DFT results

[BLYP] YB6 (yttrium hexaboride) (Pm-3m, No. 221): volume = 10.0 Å³/atom
[r2SCAN+rVV10] epsilon-Hf3N2: density of states within about 0.2 eV of the Fermi level = 0.254 states/eV per atom
[PBEsol] Sr2ZrRuO6 (I4/m) (remark: doubtful): formation energy = -2.64 eV/atom
[r2SCAN] WTiCN (P-3m1), -0.75% biaxial strain in the (0001) plane: density of states at the Fermi level = 0.685 states/eV per atom
[LDA] ordered In0.5Al1.5Se3 (Cm, No. 8): calculated smallest direct gap = 0.553 eV
[PBEsol] Pt3Hg3Ga2 (Pmm2, No. 25): volume = 18.1 Å³/atom
[PBE] B2 AlCo (Pm-3m, No. 221): calculated band gap = 0.00 eV; vs experimental value: band gap 0 eV (metallic, no gap)
[PBEsol] InScGaAlO6 (R3): volume = 10.6 Å³/atom
[MACE-MPA-0 (machine-learned potential)] VAlO3 (R32, No. 155), (0001) in-plane biaxial strain of +1.5%: volume = 9.8 Å³/atom
[r2SCAN] Mg2GeO4 (magnesium orthogermanate) (P-3m1, No. 164), +0.8% uniaxial deformation along [11-20]: volume = 11.0 Å³/atom; vs experimental value: unstrained Mg2GeO4 (Fd-3m): volume 10.01 Å³/atom (diffraction)
[PBEsol] MgGaAlSe4 (I-4, No. 82): static dielectric constant = 9.0
[MACE-MPA-0 (machine-learned potential)] EuSrSeTe (R3m, No. 160), -1.5% uniaxial deformation along [0001]: energy relative to the unstrained cell = 1.162 meV/atom, uniaxial stress, positive in tension = -0.731 GPa
[LAK] Sr2TiPbO6 (I4/m, No. 87): calculated band gap = 2.09 eV
[SevenNet-l3i5 (machine-learned potential)] CuCdZnO3 (P3m1) (remark: without LO-TO splitting): highest zone-center phonon frequency = 526 cm-1
[PET-MAD-S 1.6 (machine-learned potential)] V2Se8I (I422): formation energy = -0.50 eV/atom
[r2SCAN] AlI3O9 (P6_3, No. 173): calculated smallest direct gap = 3.816 eV
[PBEsol] AgAu3O2 (R-3m, No. 166), (0001) in-plane biaxial strain of +1.5%, no out-of-plane cell relaxation: hole mass (harmonic mean over directions) = 0.319 m_e, energy relative to the unstrained cell = 3.738 meV/atom, mean in-plane stress, positive in tension = 2.228 GPa
[PBE] HfTaO4 (R-3m, No. 166), -1% uniaxial deformation along [0001]: volume = 10.7 Å³/atom
[rev-vdW-DF2] Ga2SeS (P-6m2) (remark: without LO-TO splitting): highest zone-center phonon frequency = 335 cm-1; vs experimental value: GaSe0.5S0.5 (alloy, layered hexagonal, P63/mmc): highest zone-centre phonon 340 cm⁻¹ (Raman spectroscopy)
[LDA] WTe2 (tungsten ditelluride), 2D sheet, biaxially strained in plane by +0.75%: mean electron effective mass = 0.30 m_e
[r2SCAN] cubic double perovskite Cs2NaBiI6, (111) in-plane biaxial strain of -1.5%: lattice constant a = 12.30 Å, density = 4.499 g/cm³, mean distance to the nearest neighbour = 3.310 Å, shortest distance from Bi to its first shell of neighbours = 3.056 Å, longest distance from Bi to its first shell of neighbours = 3.056 Å, strain normal to the (111) plane = 1.487 %
[PET-OMat-S (machine-learned potential)] SnSi11 (P-4m2), +3% biaxial strain in the (001) plane, other dimensions held: energy relative to the unstrained cell = 21.18 meV/atom, mean in-plane stress, positive in tension = 4.976 GPa
[SevenNet-l3i5 (machine-learned potential)] BaSrHfSnO6 (F-43m, No. 216): volume = 14.4 Å³/atom
[PBEsol] ordered Sn0.1Si0.4Ge0.5 (I-4, No. 82): hole mass (harmonic mean over directions) = 0.120 m_e, shear modulus (Hill average) = 50.66 GPa, Young's modulus (Hill average) = 124.1 GPa, elastic constant C11 = 133.7 GPa, elastic constant C12 = 41.12 GPa
[LDA] V2W3C2N3 (Pm, No. 6): formation energy = -0.84 eV/atom
[PBE] berlinite (AlPO4) (P3121): volume = 13.7 Å³/atom; vs experimental value: volume 12.88 Å³/atom (298 K, diffraction)
[PBEsol] TiNb3Li4 (Im-3m, No. 229), (111) in-plane biaxial strain of -2%: volume = 14.5 Å³/atom
[r2SCAN] Sb2S2Te (I4_1md, No. 109): calculated smallest direct gap = 1.323 eV
[r2SCAN] NaYVO4 (Pbcm, No. 57): largest spin moment on one atom = 0.950 μB
[HSE06@PBE] Zn4S3Se (P3m1), +2% uniaxial strain along [11-20]: calculated smallest direct gap = 2.642 eV
[PBE] NaAuBr3 (C2/m, No. 12) (remark: doubtful): hole mass (harmonic mean over directions) = 0.330 m_e
[PBEsol] α-ditungsten carbide (P-3m1, No. 164): density of states within about 0.2 eV of the Fermi level = 0.466 states/eV per atom, mean Fermi velocity = 6.908 10⁵ m/s